Simulation summary

Q: What does GGA-PBEsol give for FeCo2Ni2 [R3m] (+1.5% biaxial strain in the (0001) plane)?
A: The unit cell dimension a is 2.487 Å, the cell length c is 30.13 Å, the mass per unit volume is 8.986 g/cm³, the mean nearest-neighbor separation is 2.461 Å, the shortest Fe–neighbor distance in the first coordination shell is 2.477 Å and the longest Fe bond length in the first coordination shell is 2.497 Å.

Q: What does r²SCAN give for MgSn2O3 [Pmn2_1] (+2% (001) biaxial strain)?
A: The unit cell dimension a is 3.397 Å, the lattice parameter b is 4.933 Å, the cell length c is 14.02 Å, the mass per unit volume is 4.380 g/cm³, the mean nearest-neighbor separation is 1.995 Å and the shortest Mg–neighbor distance in the first coordination shell is 1.913 Å.

Task: estimate the r²SCAN result for NbTaSc2O8 [Pnc2] (pressure: 12 GPa).
Answer: unit cell dimension a 4.954 Å, lattice parameter b 4.443 Å, cell length c 12.01 Å, mass per unit volume 6.181 g/cm³, mean nearest-neighbor separation 1.945 Å and shortest O–neighbor distance in the first coordination shell 1.878 Å

Q: What does r²SCAN give for ZrMnRh2 [P4/mmm]?
A: The unit cell dimension a is 4.275 Å, the cell length c is 3.450 Å, the mass per unit volume is 9.268 g/cm³ and the mean nearest-neighbor separation is 2.747 Å.

Q: What does r²SCAN give for Pt8CuAg [P4/m]?
A: The unit cell dimension a is 6.223 Å, the cell length c is 3.902 Å, the mass per unit volume is 19.04 g/cm³ and the mean nearest-neighbor separation is 2.721 Å.

Experimentally, CdO (rock-salt, Fm-3m) at ambient pressure has a density of 8.15 g/cm³.
Task: estimate the GGA-PBEsol result for CdO (cadmium(II) oxide) [P6_3mc] (pressure: 8 GPa).
Answer: unit cell dimension a 3.570 Å, cell length c 11.04 Å, mass per unit volume 6.996 g/cm³, mean nearest-neighbor separation 2.143 Å, shortest Cd–neighbor distance in the first coordination shell 2.142 Å and longest Cd bond length in the first coordination shell 2.178 Å

Q: What does r²SCAN give for In5P4Sb [I-4m2] (+0.75% uniaxial strain parallel to [001])?
A: The unit cell dimension a is 4.259 Å, the cell length c is 30.34 Å, the mass per unit volume is 4.946 g/cm³, the mean nearest-neighbor separation is 2.597 Å, the shortest Sb–neighbor distance in the first coordination shell is 2.772 Å and the longest Sb bond length in the first coordination shell is 2.772 Å.

Task: estimate the HSE06+D3 result for ZrHf4S6Se4 [P3m1] (pressure: 0.5 GPa).
Answer: unit cell dimension a 3.663 Å, cell length c 30.24 Å, mass per unit volume 6.207 g/cm³ and mean nearest-neighbor separation 2.568 Å

Q: What does r2SCAN+rVV10 give for CSe2 (carbon diselenide) [Cmce] (pressure: 4.5 GPa)?
A: The unit cell dimension a is 5.805 Å, the lattice parameter b is 5.301 Å, the cell length c is 8.528 Å, the mass per unit volume is 4.302 g/cm³, the mean nearest-neighbor separation is 1.691 Å and the shortest C–neighbor distance in the first coordination shell is 1.691 Å.

Q: What does r²SCAN give for Ag4NiIn3 [P2/m]?
A: The unit cell dimension a is 4.699 Å, the lattice parameter b is 3.379 Å, the cell length c is 9.390 Å, the mass per unit volume is 9.380 g/cm³, the mean nearest-neighbor separation is 2.762 Å and the cell angle beta (conventional cell) is 97.73 degrees.

Q: What does GGA-PBEsol give for MnCo4Ga5 [P4/mmm]?
A: The unit cell dimension a is 2.799 Å, the cell length c is 14.96 Å, the mass per unit volume is 9.056 g/cm³ and the mean nearest-neighbor separation is 2.467 Å.

Task: estimate the GGA-PBEsol result for Zn6La2Ca [P6/mmm].
Answer: unit cell dimension a 7.839 Å, cell length c 3.621 Å, mass per unit volume 6.120 g/cm³ and mean nearest-neighbor separation 2.777 Å

Task: estimate the r²SCAN result for Al3Rh4Mg [Cmmm] (+0.5% (001) biaxial strain).
Answer: unit cell dimension a 6.036 Å, lattice parameter b 12.07 Å, cell length c 2.980 Å, mass per unit volume 7.908 g/cm³, mean nearest-neighbor separation 2.583 Å and shortest Rh–neighbor distance in the first coordination shell 2.568 Å

Task: estimate the r²SCAN result for Sn3Si4Ge7 [R3m] (R3m ordering, 29% unlike pairs).
Answer: unit cell dimension a 4.095 Å, cell length c 70.46 Å, mass per unit volume 4.756 g/cm³ and mean nearest-neighbor separation 2.458 Å

Task: estimate the GGA-PBEsol result for YMnNiP2 [I-4m2].
Answer: unit cell dimension a 3.764 Å, cell length c 9.656 Å, mass per unit volume 6.421 g/cm³ and mean nearest-neighbor separation 2.371 Å

Q: What does r²SCAN give for TiCo6Al5 [Cmmm]?
A: The unit cell dimension a is 4.018 Å, the lattice parameter b is 12.05 Å, the cell length c is 5.707 Å, the mass per unit volume is 6.445 g/cm³ and the mean nearest-neighbor separation is 2.456 Å.

Q: What does GGA-PBEsol give for LaScOS2 [P4/nmm]?
A: The unit cell dimension a is 3.852 Å, the cell length c is 13.22 Å, the mass per unit volume is 4.470 g/cm³ and the mean nearest-neighbor separation is 2.392 Å.

Task: estimate the r²SCAN result for Ni3RuY4 [I4/mmm] (+0.75% (001) biaxial strain).
Answer: unit cell dimension a 4.807 Å, cell length c 26.88 Å, mass per unit volume 6.768 g/cm³, mean nearest-neighbor separation 2.922 Å, shortest Ni–neighbor distance in the first coordination shell 2.913 Å and longest Ni bond length in the first coordination shell 2.946 Å

Experimentally, C20H17N3O3 (P1) has a = 5.707, b = 8.886, c = 9.503 Å (single crystal, 293 K, single-crystal X-ray diffraction, on the paper's own axes).
Q: What does rVV10 give for C20H17N3O3 [P1] (pressure: 0.5 GPa)?
A: The unit cell dimension a is 5.370 Å, the lattice parameter b is 8.840 Å, the cell length c is 9.232 Å, the mass per unit volume is 1.456 g/cm³, the mean nearest-neighbor separation is 1.146 Å and the shortest C–neighbor distance in the first coordination shell is 1.087 Å.

When Cu2O (phase not stated) is measured, the density is 6 g/cm³ (cubic crystals).
Task: estimate the HSE result for Cu2O [Fd-3m].
Answer: unit cell dimension a 8.450 Å, mass per unit volume 3.151 g/cm³ and mean nearest-neighbor separation 1.829 Å

Task: estimate the r²SCAN result for Ga3InCo2Y4 [Cm] (+1.5% uniaxial strain parallel to [010]).
Answer: unit cell dimension a 10.78 Å, lattice parameter b 4.050 Å, cell length c 10.63 Å, mass per unit volume 6.290 g/cm³, mean nearest-neighbor separation 2.660 Å and shortest Co–neighbor distance in the first coordination shell 2.406 Å

Task: estimate the r²SCAN result for Mo11W [Immm].
Answer: unit cell dimension a 4.465 Å, lattice parameter b 6.312 Å, cell length c 13.39 Å, mass per unit volume 10.91 g/cm³, mean nearest-neighbor separation 2.730 Å and shortest W–neighbor distance in the first coordination shell 2.735 Å

Q: What does GGA-PBEsol give for InMn4Zr [F-43m] (moments at tetrahedral angles)?
A: The unit cell dimension a is 6.875 Å, the mass per unit volume is 8.702 g/cm³ and the mean nearest-neighbor separation is 2.557 Å.

Q: What does GGA-PBEsol give for AmBr2 (americium dibromide) [P2_1/c] (remark: doubtful)?
A: The unit cell dimension a is 6.873 Å.

Q: What does HSE give for LuAlH6 [R-3m] (at 8 GPa)?
A: The unit cell dimension a is 5.960 Å, the cell length c is 5.776 Å, the mass per unit volume is 5.832 g/cm³, the mean nearest-neighbor separation is 1.737 Å, the shortest Lu–neighbor distance in the first coordination shell is 2.161 Å and the longest Lu bond length in the first coordination shell is 2.218 Å.

Q: What does r²SCAN give for Sc3InO [Pm-3m] (+0.5% uniaxial strain along [111])?
A: The unit cell dimension a is 4.447 Å, the mass per unit volume is 5.015 g/cm³, the mean nearest-neighbor separation is 2.407 Å, the shortest O–neighbor distance in the first coordination shell is 2.224 Å, the longest O bond length in the first coordination shell is 2.224 Å and the mean ε_trans is -0.111 %.

Task: estimate the r²SCAN result for Zn5Hg3S5Se3 [P3m1] (+0.5% (0001) biaxial strain).
Answer: unit cell dimension a 4.011 Å, cell length c 26.61 Å, mass per unit volume 5.938 g/cm³, mean nearest-neighbor separation 2.420 Å, shortest Zn–neighbor distance in the first coordination shell 2.322 Å and longest Zn bond length in the first coordination shell 2.463 Å

Q: What does GGA-PBEsol give for CoIrTi6 [I4/mmm]?
A: The unit cell dimension a is 4.248 Å, the cell length c is 13.28 Å, the mass per unit volume is 7.465 g/cm³, the mean nearest-neighbor separation is 2.654 Å, the shortest Ti–neighbor distance in the first coordination shell is 2.612 Å and the longest Ti bond length in the first coordination shell is 3.322 Å.

Task: estimate the r²SCAN result for In2ZnAg [R-3m].
Answer: unit cell dimension a 3.287 Å, cell length c 26.46 Å, mass per unit volume 8.106 g/cm³, mean nearest-neighbor separation 2.900 Å, shortest Ag–neighbor distance in the first coordination shell 2.928 Å and longest Ag bond length in the first coordination shell 3.287 Å

Q: What does GGA-PBEsol give for LaNi2S4 [I41/a] (no spin)?
A: The unit cell dimension a is 6.714 Å, the cell length c is 11.47 Å, the mass per unit volume is 4.940 g/cm³ and the mean nearest-neighbor separation is 2.274 Å.

Q: What does HSE06+D3 give for Ga2InTeSe2 [P3m1] (+2% (0001) biaxial strain)?
A: The unit cell dimension a is 4.034 Å, the cell length c is 24.97 Å, the mass per unit volume is 5.094 g/cm³, the mean nearest-neighbor separation is 2.583 Å, the shortest Se–neighbor distance in the first coordination shell is 2.544 Å and the longest Se bond length in the first coordination shell is 2.639 Å.

Task: estimate the GGA-PBEsol result for MnCrHf2 [Fm-3m] (-2% uniaxial strain parallel to [111]).
Answer: unit cell dimension a 6.323 Å, mass per unit volume 12.20 g/cm³, mean nearest-neighbor separation 2.687 Å, shortest Cr–neighbor distance in the first coordination shell 2.692 Å, longest Cr bond length in the first coordination shell 2.753 Å and mean ε_trans 0.683 %